We ran GGA-PBE on trigonal Mg4S2SeTe (P3m1, trigonal) (-1.5% biaxial strain in the (0001) plane) and found that its volume per atom is 26.1 Å3/atom.

In the lab, unstrained Ge (4-layer polytype, P63/mmc) shows a highest zone-centre phonon of 299 cm⁻¹ (powder, Raman). We ran GFN1-xTB (tight binding) on lonsdaleite Ge (+3.6% biaxial strain in the (0001) plane) (remark: without LO-TO splitting) and found that its top zone-centre optical mode is 220 cm⁻¹.

When monoclinic WMoTe4 (Cm, monoclinic) is calculated with RPBE, the theoretical band-gap energy is 0.86 eV.

We ran GGA-PBEsol on orthorhombic Fe4CoPt2Ni (Amm2, orthorhombic) and found that its a-axis lattice constant is 4.198 Å, its lattice parameter b is 5.160 Å, its lattice constant c is 8.948 Å, its mass per unit volume is 12.53 g/cm^3, its mean nearest-neighbour (NN) spacing is 2.508 Å and its distance from cobalt to the closest atom in its first coordination shell is 2.462 Å.